palmierite-type Ba3V2O8 | PET-OMAD, harmonic, on a structure that the potential relaxed and DFT didn't (remark: without LO-TO splitting) | highest-frequency Γ mode without LO–TO splitting 845 cm-1
1T-ZrS2 in P-3m1, #164 | r²SCAN0 (remark: without LO-TO splitting) | highest-frequency Γ mode without LO–TO splitting 344 cm-1 [observed: highest zone-centre phonon = 335 cm⁻¹ (Raman at room temperature)]
antimonselite (Sb2Se3) | optB88-vdW (remark: without LO-TO splitting) | highest-frequency Γ mode without LO–TO splitting 211 cm-1 [observed: highest zone-centre phonon = 213.3 cm⁻¹ (orthorhombic Pbnm, single crystal, Raman spectroscopy)]
chalcopyrite CuGaS2 | HSE06+D3 (remark: without LO-TO splitting) | highest-frequency Γ mode without LO–TO splitting 385 cm-1 [observed: highest zone-centre phonon = 372 cm⁻¹ (chalcopyrite, Raman spectroscopy)]
2H-WSe2 in P63/mmc | r²SCAN0 (remark: without LO-TO splitting) | highest-frequency Γ mode without LO–TO splitting 325 cm-1 [observed: highest zone-centre phonon = 310 cm⁻¹ (resonant Raman scattering)]
chalcostibite CuSbS2 | B3LYP (remark: without LO-TO splitting) | highest-frequency Γ mode without LO–TO splitting 339 cm-1 [observed: CuSbS2 (chalcostibite, Pnma): highest zone-centre phonon = 335 cm⁻¹ (film, Raman)]
zincochromite (ZnCr2O4) | B3LYP (remark: without LO-TO splitting) | highest-frequency Γ mode without LO–TO splitting 682 cm-1 [observed: highest zone-centre phonon = 692 cm⁻¹ (cubic spinel, single crystal, Raman scattering)]
wurtzite CdSe in P63mc | PBE0 (remark: without LO-TO splitting) | highest-frequency Γ mode without LO–TO splitting 184 cm-1
cubic LiH in Fm-3m, #225 | vdW-DF-cx (remark: without LO-TO splitting) | highest-frequency Γ mode without LO–TO splitting 599 cm-1 [observed: highest zone-centre phonon = 590.4 cm⁻¹ (zone-centre TO phonon)]
V2GeC MAX phase | HSE06+D3 (remark: without LO-TO splitting) | highest-frequency Γ mode without LO–TO splitting 711 cm-1
orthorhombic K2CrO4 in Pnma, #62 | PBE+U (remark: without LO-TO splitting) | highest-frequency Γ mode without LO–TO splitting 930 cm-1
alpha-CsCl | rev-vdW-DF2 (remark: without LO-TO splitting) | highest-frequency Γ mode without LO–TO splitting 100 cm-1 [observed: CsCl (Pm-3m): highest zone-centre phonon = 101 cm⁻¹ (film, far-infrared transmission)]
B1 RbF | r²SCANh (remark: without LO-TO splitting) | highest-frequency Γ mode without LO–TO splitting 159 cm-1 [observed: highest zone-centre phonon = 156 cm⁻¹ (far-infrared reflection)]
CdO in Fm-3m | r²SCAN0 (remark: without LO-TO splitting) | highest-frequency Γ mode without LO–TO splitting 272 cm-1 [observed: highest zone-centre phonon = 262 cm⁻¹ (rocksalt, infrared measurements)]
cubic SiP2O7 in Pa-3, #205 | DFT-LDA (remark: without LO-TO splitting) | highest-frequency Γ mode without LO–TO splitting 1355 cm-1 [observed: highest zone-centre phonon = 1234 cm⁻¹ (cubic, polycrystal, Ag mode, Raman spectroscopy)]
3C-SiC | optB86b-vdW (remark: without LO-TO splitting) | highest-frequency Γ mode without LO–TO splitting 780 cm-1 [observed: highest zone-centre phonon = 797.5 cm⁻¹ (3C (zinc blende), 292 K, FTIR reflectance)]
cubic perovskite KTaO3 | r²SCAN+D4 (remark: without LO-TO splitting) | highest-frequency Γ mode without LO–TO splitting 535 cm-1 [observed: highest zone-centre phonon = 838 cm⁻¹ (cubic perovskite, 295 K, infrared reflectance)]
tetragonal BiOI in P4/nmm, #129 | SCAN (remark: without LO-TO splitting) | highest-frequency Γ mode without LO–TO splitting 444 cm-1
β-Nb3Br8 | BEEF-vdW (remark: without LO-TO splitting) | highest-frequency Γ mode without LO–TO splitting 291 cm-1 [observed: highest zone-centre phonon = 310 cm⁻¹ (300 K, polarized Raman scattering)]
diamond-cubic Ge in Fd-3m | GGA-PBE (remark: without LO-TO splitting) | highest-frequency Γ mode without LO–TO splitting 272 cm-1 [observed: highest zone-centre phonon = 301 cm⁻¹ (diamond type, Raman scattering)]